Simulation summary

compound & symmetry & method & remark & heat of formation [eV atom⁻¹] & observed \\
\hline
Cs2LiAg3Cl4I2 & P1 & r2SCAN+D3(BJ)-ATM+SOC & doubtful: it includes the strain energy of another functional's geometry & -1.36 & - \\
Nb4Ta3TiSi4 & C2/m & r²SCAN & - & -0.54 & - \\
Mg2Zn2Se3Te & C2 & r²SCAN & - & -1.05 & - \\
ordered Cs1.5Rb0.5AuP & Pm & r²SCAN & - & -0.58 & - \\
Ni3In & I4/mmm & r²SCAN & - & -0.02 & Ni3In (P63/mmc): formation enthalpy -46.93 kJ/mol (298.15 K, experimental value quoted from Schmid) \\
As3PSe6 & Pm & PET-OMat-S+D3(BJ) (machine-learned potential) & - & -0.09 & - \\
In3SnPb2Sb3 & R3 & MACE-MPA-0 (machine-learned potential) & - & 0.01 & - \\
Hf6Al3CN2 & C2/m & AM05 & - & -1.05 & - \\
ScIr2RhB2 & Cmmm & PET-OMat-S (machine-learned potential) & - & -0.65 & - \\
ZnPSe3 & R-3 & rVV10 & - & -0.26 & - \\
RbKPdCl4 & Pmmm & AM05 & - & -1.50 & - \\
SrGa2H2 & P-3m1 & LDA & - & -0.56 & - \\
Cs3In2I5 & C2/m & BLYP & doubtful: it includes the strain energy of another functional's geometry & -1.26 & - \\
Ti2NbPd & Fm-3m & optB86b-vdW & - & -0.28 & - \\
Cu2CdSnSe3Te & Cm & LAK & doubtful: it includes the strain energy of another functional's geometry & -0.43 & - \\
MoIr2Al & P4/mmm & RPA@r2SCAN & - & -0.65 & - \\
W3Si4 & I4/mmm & r²SCAN & - & -0.27 & - \\
Te2O2I7F & P1 & LDA & doubtful: it includes the strain energy of another functional's geometry & -0.75 & - \\
Cs2Rb2NaAg3S4 & Fmm2 & AM05 & - & -0.66 & - \\
ordered InP0.6Sb0.4 & I-4m2 & PET-OMAD-S (machine-learned potential) & - & -0.11 & - \\
Mg4Cu2SnGe & P-6m2 & optB88-vdW & doubtful: it includes the strain energy of another functional's geometry & -0.02 & - \\
Cd2Zn2STe2Se & Pm & PET-OMAD-S (machine-learned potential) & - & -0.48 & - \\
LiZrCu4 & F-43m & HSE & - & -0.05 & - \\
Sr2ZnO3 & Immm & RPA@r2SCAN & - & -2.51 & - \\
antiperovskite Sr3PbO & Pm-3m & optB88-vdW & - & -1.65 & - \\
YLuInF7 & Amm2 & GGA-PBEsol & - & -3.57 & - \\
Pt2CuAl & Cmmm & GGA-PBEsol & - & -0.66 & - \\
Zn2LaPtGa & I4mm & r²SCAN & - & -0.73 & - \\
YCu3P & I4mm & GGA-PBEsol & - & -0.57 & - \\
AgCuAsO4 & I-4 & r²SCAN & - & -0.92 & - \\
VSnO4 & I4_1md & GGA-PBEsol & - & -2.01 & - \\
CuHg2GaSe4 & I-42m & r2SCAN+SOC & doubtful: it includes the strain energy of another functional's geometry & -0.41 & - \\